compound & symmetry & system & lab value & method & remark & result \\
\hline
NaAsS2 & No. 14 & - & - & RPBE & it relaxed far from the starting structure & lattice parameter along the a axis 6.246 Å; b-axis length 12.157 Å; lattice constant c 5.792 Å; ∠(a, c) 87.26 ° \\
stibnite antimony(III) sulfide & - & - & - & AM05 & - & isotropic shear modulus 13.1 GPa; E (polycrystalline average) 32.3 GPa; isotropic Poisson's ratio 0.232; single-crystal elastic constant C11 16.6 GPa; single-crystal elastic constant C12 10.1 GPa; single-crystal elastic constant C13 8.0 GPa \\
PbCl2-type thorium(IV) sulfide & No. 62 & - & a = 7.267, b = 4.273, c = 8.615 Å (diffraction, on the paper's own axes) & vdW-DF2 & - & lattice parameter along the a axis 7.475 Å; b-axis length 4.436 Å; lattice constant c 8.876 Å \\
cubic vacancy-ordered double perovskite rubidium hexaiodotellurate(IV) & - & - & - & BLYP & - & calculated minimum direct band gap 1.60 eV \\
half-Heusler yttrium platinum antimonide & - & - & a = 6.538 Å (MgAgAs type) & DFT-r2SCAN & - & lattice parameter along the a axis 6.585 Å \\
Heusler Mn2VGa & - & - & ordered moment -1.28 μB (for Mn, 295 K, neutron diffraction at room temperature), ordered moment 0.71 μB (for V, 295 K, neutron diffraction at room temperature) & RPBE & - & spin magnetic moment of Mn 1.50 μ_B; spin magnetic moment of V 0.92 μ_B \\
double perovskite barium magnesium tungstate & - & - & a = 8.108 Å (diffraction) & rVV10 & - & lattice parameter along the a axis 8.187 Å \\
Mg3Sb2 & P-3m1 & - & a = 4.573, c = 7.229 Å (trigonal A-type La2O3 structure, 298 K) & vdW-DF3-opt2 & - & lattice parameter along the a axis 4.563 Å; lattice constant c 7.243 Å \\
Li2BeF4 & R-3 & - & formation enthalpy -544.18 kcal/mol (298 K) & MS2 & - & enthalpy of formation -3.09 eV/atom \\
KBaB5O9 & No. 14 & r2SCAN-optimized structure & - & evGW0 & - & calculated minimum direct band gap 8.59 eV \\
C40 NbSi2 & P6222 & - & volume 14.60 Å³/atom (diffraction) & DFT-PBEsol & - & V/N 14.4 Å³ per atom \\
chalcopyrite copper gallium disulfide & - & r2SCAN-optimized structure & band gap 2.5 eV (chalcopyrite, 298 K, direct) & PBE0 & - & calculated minimum direct band gap 2.81 eV \\